K3BiSe3 (P213): calculated and measured properties

Volume. Calculations give 32.45 Å³/atom with r2SCAN+rVV10. In the lab it is 32.79 Å³/atom (100 K, diffraction).